Formula	Symmetry	System	Method	Remark	Result	observed
rhombohedral Ge₃Si₃N₈	#146	-	PET-OMAD-S (machine-learned potential)	-	average volume per atom 10.4 Å³/atom	-
monoclinic MnCl₂ (manganese chloride)	#12	-	revPBE	-	net magnetic moment μ 0.00 μ_B/atom	-
Al5PAs4	I-4	-	MACE-MPA-0 (machine-learned potential)	-	formation energy per atom -0.52 eV/atom	-
In2AlBi3	P3m1	-	r2SCAN meta-GGA	doubtful	DOS within ~0.2 eV of E_F 0.026 states/eV per atom	-
NiAs-type CrSb	P63/mmc	-	DFT (PBEsol)	-	formation energy per atom 0.15 eV/atom	formation enthalpy -6 kJ/mol (give or take 0.028, at 298 K, by direct synthesis calorimetry)
rhombohedral Na₂TeCl₃Br₃	#160	-	DFT (PBEsol)	-	frequency of the lowest Γ-point optical mode (negative values denote imaginary frequencies) -56.26 cm-1	-
trigonal Al₂AsBi	#156	on the lattice of Al2AsSb	PBE+D3	-	calculated E_gap 0.00 eV	-
beta-tridymite SiO2	P63/mmc	+1.6% uniaxial strain along [0001]	HSE06@PBE	-	calculated smallest direct gap 7.078 eV	unstrained SiO2 (P42/mnm): optical gap 8.75 eV (single crystal, 290 K, optical absorption threshold)
AlAs (aluminum arsenide)	-	-	r2SCAN meta-GGA	-	average volume per atom 22.9 Å³/atom	volume 22.67 Å³/atom (diffraction)
trigonal TiTaSeTe₃	#156	-	vdW-DF2	-	DOS within ~0.2 eV of E_F 0.778 states/eV per atom	-
cubic BaSr₃ intermetallic	#225	-	DFT (PBE)	-	average volume per atom 52.9 Å³/atom	-
TaW4	C2/m	-	DFT (PBE)	-	calculated E_gap 0.00 eV	-
tetragonal MnCoPt₃Ni₃ intermetallic	#115	-	SevenNet-l3i5 (machine-learned potential)	without LO-TO splitting	top zone-centre optical mode 254 cm-1	-
monoclinic Ni₂GeSi	#11	-1.2% biaxial strain in the (001) plane	DFT (PBEsol)	-	DOS within ~0.2 eV of E_F 0.281 states/eV per atom; E(ε) − E(0) 3.380 meV/atom; average in-plane stress (tensile positive) -3.535 GPa	-
Ni4GeSi3	R3	-1% biaxial strain in the (0001) plane	DFT (PBE)	-	average volume per atom 11.9 Å³/atom	-
Cu2Ga2HfSnO8	Imm2	-	DFT (PBEsol)	-	DOS within ~0.4 eV of E_F 0.291 states/eV per atom; DOS spin polarization near E_F -32.15 %; largest on-site spin moment 0.166 Bohr magnetons	-
rhombohedral YCrO₃ (yttrium chromium oxide)	#161	-	DFT (PBE)	-	net magnetic moment μ 0.00 μ_B/atom	-
GaN (gallium nitride)	-	+1.5% biaxial strain in the (0001) plane, other dimensions held	DFT (PBE)	-	average distance from each atom to its closest neighbor 1.987 angstrom; shortest Ga nearest-neighbour distance 1.987 angstrom; maximum first-shell bond length around gallium 1.990 angstrom	-
MgCaO2	R-3m	-2% biaxial strain in the (11-20) plane	DFT (PBE)	-	calculated E_gap 4.22 eV	-
monoclinic In₂AlAsSb₂	#6	-	PET-MAD-S 1.6 (machine-learned potential)	-	formation energy per atom -0.28 eV/atom	-
TaW3S2Se6	Pm	-	r2SCAN meta-GGA	-	DOS within ~0.4 eV of E_F 0.235 states/eV per atom	-
HfZrMo2O8	P2/m	-	PW91	-	net magnetic moment μ 0.33 μ_B/atom	-
trigonal Hf₂Ta₂TiSe₁₀ (hafnium tantalum titanium selenide)	#156	+1% biaxial strain in the (0001) plane	PBE+D3(BJ)	-	average volume per atom 22.4 Å³/atom	-
orthorhombic LiGaAsCl	#24	at 6 GPa	HSE06@PBE	-	calculated smallest direct gap 1.675 eV	-
MgAgAs-type TiPtGe	-	-	DFT-LDA	-	frequency of the lowest Γ-point optical mode (negative values denote imaginary frequencies) 203.6 cm-1; mean electronic dielectric constant ε_∞ 19.10; isotropically averaged refractive index n(λ → ∞) 4.370; extraordinary minus ordinary refractive index 0.000	-
SiSn	Pmma	+1.5% biaxial strain in the (001) plane	GFN1-xTB (tight binding)	without LO-TO splitting	top zone-centre optical mode 448 cm-1	-
WMoSe₄ (tungsten molybdenum selenide)	-	free-standing 2D crystal	PET-OMat-S (machine-learned potential)	-	average in-plane Young's modulus of the sheet 96.98 N/m	-
tetragonal FeCoGa₂ intermetallic	#123	-3.6% uniaxial strain along [110]	DFT (PBEsol)	doubtful	E(ε) − E(0) 13.40 meV/atom	-
tetragonal Cs₃PtO₂ (cesium platinum oxide)	#136	-	MACE-MPA-0 (machine-learned potential)	-	formation energy per atom -1.04 eV/atom	-
tetragonal TiPd₂Zn intermetallic	#123	-	DFT (PBEsol)	-	formation energy per atom -0.57 eV/atom	-
YTaO4	P21	+1% biaxial strain in the (010) plane	HSE06@PBE	-	calculated smallest direct gap 5.285 eV	unstrained YTaO4 (C2/c): optical gap 5.0 eV (single crystal, absorption edge from Tauc plots of polarized transmittance)
BiSb₃S₆	-	free-standing 2D crystal	HSE06@PBE	-	conduction band minimum below the vacuum level 4.90 eV	-